Calculated properties

Experiment gives Rh (Fm-3m) a volume of 13.75 Å³/atom (diffraction). r2SCAN gives face-centered cubic elemental rhodium a volume of 14 Å³ per atom. r2SCAN gives Ca3SeO6 [R-3] a volume of 12 Å³ per atom. PBEsol predicts that SrCaYAgSe4 [P2/m] has a volume of 25 Å³ per atom. OFR2 predicts that LiMgLaPd₂ [I4̄m2, No. 119] (+1.6% axial strain in the [100] direction) has a volume of 20 Å³ per atom. LDA predicts that NaAu [Fm-3m] has a volume of 24 Å³ per atom. r2SCAN+rVV10 predicts that Zr₃MnO [Pm3̄m, No. 221] (-2% axial strain in the [110] direction) has a volume of 17 Å³ per atom. LDA predicts that MgB₂SeS₃ [Cm, No. 8] (+0.75% equibiaxial strain in (100)) has a volume of 17 Å³ per atom. Measurements on unstrained RuAl (Pm-3m) find a volume of 13.39 Å³/atom (diffraction). r2SCAN-L predicts that B2 ruthenium monoaluminide (+0.5% equibiaxial strain in (110)) has a volume of 13 Å³ per atom. r2SCAN gives AlBAs2 [P-4m2] (+0.75% biaxial strain in the (001) plane) a volume of 18 Å³ per atom. When ScRu (Pm-3m) is measured, the volume is 16.43 Å³/atom (diffraction). PBEsol gives B2 ScRu a volume of 16 Å³ per atom. Experimentally, Rb2PdHg2Cl8 (C2/m) has a volume of 27.85 Å³/atom (diffraction). PET-OMat-S (machine-learned potential) gives Rb₂PdHg₂Cl₈ [C2/m, No. 12] a volume of 32 Å³ per atom. Experimentally, Cl (Cmce) has a volume of 29.12 Å³/atom (160 K, diffraction). r2SCAN+D3(BJ) predicts that Cl [P21/c] has a volume of 27 Å³ per atom. r2SCAN gives InAl₄N₂P₃ [R3m, No. 160] (+1% equibiaxial strain in (101̄0)) a volume of 17 Å³ per atom. PBEsol predicts that MnBi₂O₆ [P3̄1m, No. 162] (remark: not the ground state) has a volume of 12 Å³ per atom. r2SCAN+D4 predicts that InGa₂AlAs₄ [Amm2, No. 38] (-3% axial strain in the [100] direction) has a volume of 24 Å³ per atom. HSE06 gives VNb₅N₃ [Cm, No. 8] a volume of 13 Å³ per atom.